Computed values

AgC12N2H8Cl (C2); r2SCAN+rVV10; shear modulus: 6.4 GPa; E: 17.1 GPa; ν: 0.34; theoretical density: 2.15 g/cm³; modulus of hydrostatic compression: 16.3 GPa; universal anisotropy index A^U: 2.3
Ga6CuLa (P4/mmm); r2SCAN; shear modulus: 45.9 GPa; E: 116 GPa; ν: 0.27; theoretical density: 6.96 g/cm³; modulus of hydrostatic compression: 82.9 GPa; universal anisotropy index A^U: 0.28
PdIrLaP2 (P4/nmm); r2SCAN; shear modulus: 71.1 GPa; E: 185 GPa; ν: 0.30; theoretical density: 9.44 g/cm³; modulus of hydrostatic compression: 157 GPa; universal anisotropy index A^U: 0.04
ordered Hf0.5Ti0.5Zn (P4/mmm); r2SCAN; shear modulus: 57.8 GPa; E: 150 GPa; ν: 0.30; theoretical density: 9.03 g/cm³; modulus of hydrostatic compression: 125 GPa; universal anisotropy index A^U: 2.4
Ga2CuRh2MnTi2 (P-4m2); r2SCAN; shear modulus: 88.5 GPa; E: 231 GPa; ν: 0.30; theoretical density: 8.63 g/cm³; modulus of hydrostatic compression: 196 GPa; universal anisotropy index A^U: 0.37
Ir3RhLa2Si4 (P-4m2); r2SCAN; shear modulus: 66.2 GPa; E: 176 GPa; ν: 0.33; theoretical density: 10.1 g/cm³; modulus of hydrostatic compression: 170 GPa; universal anisotropy index A^U: 0.15
PbBa (Cmcm); r2SCAN; shear modulus: 15.5 GPa; E: 39.0 GPa; ν: 0.26; theoretical density: 6.85 g/cm³; modulus of hydrostatic compression: 27.0 GPa; universal anisotropy index A^U: 0.78
lanthanum aluminum germanide (I41md); r2SCAN; shear modulus: 53.3 GPa; E: 130 GPa; ν: 0.22; theoretical density: 5.60 g/cm³; modulus of hydrostatic compression: 74.6 GPa; universal anisotropy index A^U: 0.32
Fe2Ca2As2N (C2/m); r2SCAN; shear modulus: 39.7 GPa; E: 100 GPa; ν: 0.26; theoretical density: 4.75 g/cm³; modulus of hydrostatic compression: 69.3 GPa; universal anisotropy index A^U: 0.40
antiperovskite AuCa3N; r2SCAN; shear modulus: 31.7 GPa; E: 80.8 GPa; ν: 0.27; theoretical density: 4.96 g/cm³; modulus of hydrostatic compression: 59.8 GPa; universal anisotropy index A^U: 0.38
AgPd2Mo (P4/mmm); r2SCAN; shear modulus: 66.6 GPa; E: 177 GPa; ν: 0.33; theoretical density: 11.2 g/cm³; modulus of hydrostatic compression: 176 GPa; universal anisotropy index A^U: 1.1
Bi4GeTe7 (P-3m1); r2SCAN+rVV10; shear modulus: 20.6 GPa; E: 50.8 GPa; ν: 0.23; theoretical density: 7.44 g/cm³; modulus of hydrostatic compression: 30.1 GPa; universal anisotropy index A^U: 1.5; vs observed: density = 7.638 g/cm³ (trigonal, calculated from lattice parameters)
SnAlNb6 (Amm2); r2SCAN; shear modulus: 68.3 GPa; E: 180 GPa; ν: 0.32; theoretical density: 8.05 g/cm³; modulus of hydrostatic compression: 166 GPa; universal anisotropy index A^U: 0.48
TiSi2 (Pnma); r2SCAN; shear modulus: 97.1 GPa; E: 230 GPa; ν: 0.18; theoretical density: 3.99 g/cm³; modulus of hydrostatic compression: 118 GPa; universal anisotropy index A^U: 0.72; vs observed: TiSi2 (C54, Fddd): density = 4.04 g/cm³; TiSi2 (Fddd): shear modulus = 115 GPa, Young's modulus = 258.9 GPa (293 K), Poisson's ratio = 0.188 (single crystal, Hill average of Nakamura's measured elastic constants), bulk modulus = 148.9 GPa (single crystal, Hill average of Nakamura's measured elastic constants)
AlAu6La (P4/mmm); r2SCAN; shear modulus: 16.1 GPa; E: 46.2 GPa; ν: 0.43; theoretical density: 13.5 g/cm³; modulus of hydrostatic compression: 110 GPa; universal anisotropy index A^U: 3.8
In6PtCa (P4/mmm); r2SCAN; shear modulus: 21.5 GPa; E: 57.7 GPa; ν: 0.34; theoretical density: 7.58 g/cm³; modulus of hydrostatic compression: 59.2 GPa; universal anisotropy index A^U: 0.08